Simulation summary

## C4F4S3 in P-1, No. 2
PBEsol+D3(BJ) results
calculated band gap: 1.59 eV

## C22H18O2 in P-1, No. 2, at 1 GPa
LDA results
remark: doubtful
hole conductivity effective mass (directional harmonic mean): 3.438 m_e

## V-Au compound VAu2 in Immm, No. 71
PBEsol+SOC results
remark: not the ground state
DOS within ~0.2 eV of EF: 1.095 states/eV per atom
maximum site-projected spin moment: 1.488 μ_B
highest atom-resolved orbital moment mL in absolute value: 0.082 μ_B

## PbHg2STe2 in Imm2
GW (G₀W₀@r²SCAN) results
calculated direct band gap: 1.209 eV

## Ag2S3SeSnSr in P2, No. 3
MN15 results
remark: doubtful: it includes the strain energy of another functional's geometry
E − E(P1 ordering): 0.301 meV per atom

## Ag-Ga compound Ag8Ga in I4/mmm, No. 139
GFN1-xTB (tight binding) results
VRH shear modulus G: 16.64 GPa
Young's modulus (Voigt–Reuss–Hill average): 47.23 GPa
elastic modulus C11: 117.8 GPa
elastic modulus C12: 80.56 GPa
elastic modulus C13: 92.98 GPa
elastic modulus C33: 112.5 GPa

## cubic O3SrTi, +3% shear strain between [001] and [110]
HSE06 results
calculated direct band gap: 3.558 eV
hole conductivity effective mass (directional harmonic mean): 1.099 m_e
median optical transition energy: 8.618 eV
strain-induced change in total energy: 4.206 meV per atom
shearing stress (τ): 3.797 GPa
observed: unstrained O3SrTi (cubic perovskite, Pm-3m): smallest direct gap = 3.75 eV (Γ-Γ)

## Ba2MgSO6 in Fm-3m
HSE06@PBE results
calculated direct band gap: 3.417 eV

## La-Ni-Ga compound La3Ni4Ga2 in C2/m, No. 12, +1.6% biaxial strain in the (100) plane, other dimensions held
PBEsol results
strain-induced change in total energy: 5.527 meV per atom
mean in-plane stress σ∥ (positive = tensile): 3.045 GPa

## C2Hf3S2Ti in P-3m1, No. 164, P-3m1 order with 5% unlike pairs
AM05 results
remark: doubtful: it includes the strain energy of another functional's geometry
E − E(P3m1 ordering): 0.120 meV per atom

## Hf7Ni6 in R-3m
optPBE-vdW results
ΔHf: -0.37 eV per atom

## Ta2RuSi2 (tantalum ruthenium silicide) in P4/mbm, No. 127
revTPSS results
volume per atom: 14.8 Å³/atom

## C24H20Si in P-421c, No. 114, -1% biaxial strain in the (110) plane
HSE06+D3 results
lattice constant a: 11.39 angstrom
lattice constant c: 6.708 angstrom
mass per unit volume: 1.285 g/cm3
average nearest-neighbor distance ⟨dNN⟩: 1.129 angstrom
shortest center-to-vertex distance in the H coordination polyhedron: 1.082 angstrom
maximum first-shell H–neighbour separation r_max: 1.085 angstrom
observed: unstrained C24H20Si (P-421c): a = 11.448, c = 7.064 Å (293 K, diffraction)

## Mo3Ir2Ni in P-6m2
vdW-DF-C09 results
DOS within ~0.2 eV of EF: 0.898 states/eV per atom

## As3Fe5Sb in Imm2, No. 44, +4.5% shear strain between [001] and [100]
PET-OMat-S (machine-learned potential) results
strain-induced change in total energy: 6.040 meV per atom
shearing stress (τ): 2.989 GPa

## Ta-Nb-W compound TaNb4W5 in P4/mmm, No. 123
HSE06 results
DOS within ~0.2 eV of EF: 0.599 states/eV per atom